DFT results

We ran HSE06+D3 on C8H12Cl4N4O2V2 (P-1) (under 2 GPa) and found that its largest local spin magnetic moment μ_spin is 1.041 μ_B.
When Mg2HfGeO6 (R3) (+2.4% uniaxial deformation along [0001]) is calculated with GGA-PBEsol, the cell volume per atom is 10.7 Å³/atom.
We ran AM05 on BaCaZnP2 (Cmc21) (remark: doubtful: it includes the strain energy of another functional's geometry) and found that its enthalpy of formation is -0.97 eV atom⁻¹.
When Sn2HgZnS4 (R3m) is calculated with HSE06, the calculated direct band gap is 1.452 eV.
When CuMoO4-III (P-1) is calculated with GGA-PBEsol, the mean density of states in a window of roughly ±0.4 eV centred on E_F is 0.332 states/eV per atom and the largest local spin magnetic moment μ_spin is 0.000 μ_B.
We ran GGA-PBEsol on Ti5Co4Ag (P4/mmm) (+1% uniaxial deformation along [110]) and found that its average strain perpendicular to the loading direction is -0.370 %.
When InSc4N5 (I4/m) (biaxially strained by -1.5% in the (001) plane) is calculated with r²SCAN, the calculated energy gap is 1.30 eV.
We ran r²SCAN on TlMgSbBr6 (P312) and found that its cell volume per atom is 35.1 Å³/atom.
We ran r²SCAN on ZrMnSb (P4/nmm) and found that its mean density of states in a window of roughly ±0.2 eV centred on E_F is 0.559 states/eV per atom.
When B1 YS is calculated with GGA-PBEsol, the cell volume per atom is 20.3 Å³/atom. Experiment gives it a volume of 20.65 Å³/atom (diffraction).
When CoPd3Ge2 (P3m1) is calculated with PET-OMat-S (machine-learned potential), the C44 is 36.97 GPa, the VRH Poisson's ratio is 0.417, the longitudinal wave speed c_L in a polycrystal is 4.145 km/s, the transverse elastic wave velocity in the polycrystal is 1.562 km/s and the Debye temperature from elastic constants is 215.6 K.
When SiH2Br2 (C2/c) is calculated with PET-OMat-S+D3(BJ) (machine-learned potential), the cell volume per atom is 21.9 Å³/atom.
When Ta6FeAl2 (P-62m) is calculated with MACE-MPA-0 (machine-learned potential), the C44 is 78.07 GPa, the VRH Poisson's ratio is 0.341, the longitudinal wave speed c_L in a polycrystal is 4.462 km/s, the transverse elastic wave velocity in the polycrystal is 2.191 km/s and the Debye temperature from elastic constants is 287.4 K.
When AgCO3 (R-3c) (biaxially strained by +2% in the (0001) plane) is calculated with r²SCAN, the lattice strain perpendicular to the (0001) planes is -3.094 %.
When MgCdSe2 (P4/mmm) is calculated with r²SCAN, the C44 is 37.87 GPa, the VRH Poisson's ratio is 0.263, the longitudinal wave speed c_L in a polycrystal is 4.642 km/s, the transverse elastic wave velocity in the polycrystal is 2.632 km/s and the Debye temperature from elastic constants is 311.3 K.
We ran Hartree-Fock on AgC2N3 (Pnma) (-1.5% biaxial strain in the (001) plane) and found that its calculated direct band gap is 12.30 eV.
We ran HSE06 on Si2PN3 (P2_1) (cell parameters taken from Ge2PN3) and found that its absorption edge at α = 10 μm⁻¹ is 3.427 eV, its reflectance at 589 nm is 21.55 %, its index of refraction n for 589 nm light is 2.733, its optical constant k at λ = 589 nm is 0.000, its index of refraction n for 193 nm light is 2.536 and its optical constant k at λ = 193 nm is 1.653.
We ran WC on Pd3Se2 (Cmcm) (remark: doubtful: it includes the strain energy of another functional's geometry) and found that its enthalpy of formation is -0.25 eV atom⁻¹.
When Rb2InBiCl6 (R3) is calculated with mBJ, the calculated energy gap is 2.77 eV.
We ran r²SCAN on Pd5Ag (C2/m) (+1% biaxial strain in the (001) plane) and found that its cell volume per atom is 15.4 Å³/atom.
We ran HISS on ZrTa2WC4 (C2/m) and found that its cell volume per atom is 11.1 Å³/atom.
When Zr5Sb4 (P6_3/mcm) (biaxially strained by -2% in the (11-20) plane) is calculated with r²SCAN, the cell volume per atom is 21.8 Å³/atom.
We ran HSE06+D3(BJ) on C12H12N2Te2 (P-1) (under 8 GPa) and found that its electron effective mass is 0.64 m₀.
We ran LDA on Sr (Im-3m) (+1.5% biaxial strain parallel to (111), zero out-of-plane strain) and found that its mean density of states in a window of roughly ±0.2 eV centred on E_F is 1.022 states/eV per atom, its average Fermi velocity is 3.137 10⁵ m/s, its energy relative to the unstrained structure is 2.397 meV per atom and its mean biaxial stress (tension positive) is 0.543 GPa.